VWO4 (space group P2/m), -0.75% [001] uniaxial strain by GGA-PBE => lattice constant a 4.778 angstrom, cell length b 2.859 angstrom, cell parameter along the c axis 4.734 angstrom, density ρ 7.676 g/cc, average nearest-neighbor distance 1.965 angstrom, min. V–1NN distance 1.980 angstrom
trigonal Te (space group P3121), -2.4% biaxial strain in the (0001) plane by PBE+D3(BJ) => mean atomic volume 31 Å³/atom; vs expt.: unstrained Te (P3121): volume = 34.00 Å³/atom (diffraction)
AlYN2 (space group P4/mmm) by SCAN => mean atomic volume 12 Å³/atom
L12 GaFe3 (space group Pm-3m) by CHGNet 0.3.0 (machine-learned potential) => elastic modulus C11 87.36 GPa, elastic modulus C12 91.76 GPa, elastic modulus C44 37.06 GPa
Zn2CdO3 (space group Cm), +1.5% [100] uniaxial strain by HSE06@PBE => calculated smallest valence-to-conduction band gap at the same k-point 1.738 eV
hafnium zirconate (space group P-4m2), -1.6% (001) biaxial strain by HSE06@PBE => calculated bandgap energy 6.3 eV
SnSiO4 (space group P63) by r2SCAN+D3(BJ) (remark: doubtful: it includes the strain energy of another functional's geometry) => ΔHf -2.2 eV per atom
gallium(III) arsenide (space group P6_3mc), with the lattice vectors of InAs by LDA (remark: without LO-TO splitting) => highest phonon wavenumber at q = 0 (without LO–TO splitting) 209 cm-1; vs expt.: unstrained GaAs (F-43m): highest zone-centre phonon = 267.5 cm⁻¹ (zone-centre TO phonon)
GeTa2C2Sn (space group P3m1) by LDA => density ρ 9.743 g/cc, average nearest-neighbor distance 2.154 angstrom, lattice constant a 3.362 angstrom, cell parameter along the c axis 10.05 angstrom, mean radius of the first coordination shell around the tantalum site 2.034 angstrom
rammelsbergite (nickel diarsenide) by LDA => calculated bandgap energy 0.0 eV; vs expt.: band gap = 0.05 eV (β, rammelsbergite, marcasite type, ceramic, thermal gap, approximate, from data at 400-500 K, resistivity vs temperature)
Nb2BiGe2Sb (space group P4mm) by PW91 => average DOS within approximately ±0.2 eV of the Fermi level 0.282 states/eV per atom
Ba2ZrTiO6 (space group Fm-3m), +4.5% biaxial strain in the (001) plane, other dimensions held by GGA-PBE => average nearest-neighbor distance 2.249 angstrom, min. O–1NN distance 1.985 angstrom, maximum first-shell O–neighbour separation r_max 2.195 angstrom